{"formula": "Fe4 La1 Sb12", "sg": "#204", "xc": "r2SCAN meta-GGA", "shear modulus [GPa]": 63, "Young's modulus [GPa]": 147, "experiment": "shear modulus = 57 GPa (skutterudite, 298 K, 99% dense), Young's modulus = 141 GPa (ultrasound and nanoindentation)"}